Simulation summary

[DFT (LDA)] IrCo4Al5 in Cmmm, (100) facet, 8.1 Å film: mean density of states in a window of roughly ±0.2 eV centred on EF = 0.750 states/eV per atom
[DFT-r2SCAN] LiBaGaP2 in C2/m, (100) facet, 21.6 Å film: ionization potential (IP) = 3.30 eV
[HSE12s] PdAuSn in I4mm: mean density of states in a window of roughly ±0.2 eV centred on EF = 0.295 states/eV per atom, average Fermi velocity = 11.06 10⁵ m/s
[DFT-HSE06] MnVSn2Se8 in P-1 (remark: not the ground state): calculated band gap = 0.00 eV
[GW (G0W0 from r2SCAN)] Tl2MnCl6 in Fm-3m: calculated band gap = 2.90 eV
[DFT-PBEsol] ZnV2O6 in Amm2, neutral native Zn interstitial, 36-atom cell: calculated maximum gap around the Fermi energy = 1.346 eV, calculated electronic gap between occupied and empty levels = 0.000 eV; vs measured: undoped ZnV2O6 (C2/m): band gap = 2.09 eV (powder, diffuse reflectance)
[DFT-r2SCAN] InGaB2N4 in I-42m, neutral Ga-on-In antisite defect, 72-atom cell, from the pure elements: E_form = -2.33 eV
[HISS] Pt3In2 in P63/mmc, Rh substituting for Pt, 1 in 24: mean density of states in a window of roughly ±0.4 eV centred on EF = 0.187 states/eV per atom
[DFT-PBEsol] CaMgYZn in F-43m (remark: without LO-TO splitting): top zone-centre optical mode = 230 cm-1
[HISS] Cd2HgZn2S5 in Cm, neutral Zn vacancy (site 2 of 2), 30-atom cell: calculated maximum gap around the Fermi energy = 2.029 eV, calculated electronic gap between occupied and empty levels = 0.000 eV
[DFT-HSE06] YAgS2, slab model of the (001) surface, about 12 Å thick (on the ordered crystal's own axes), with O for the outermost S: CBM depth below vacuum = 2.04 eV
[MS1] BaPb4Te4S in Immm (remark: doubtful: it includes the strain energy of another functional's geometry): enthalpy of formation = -0.69 eV per atom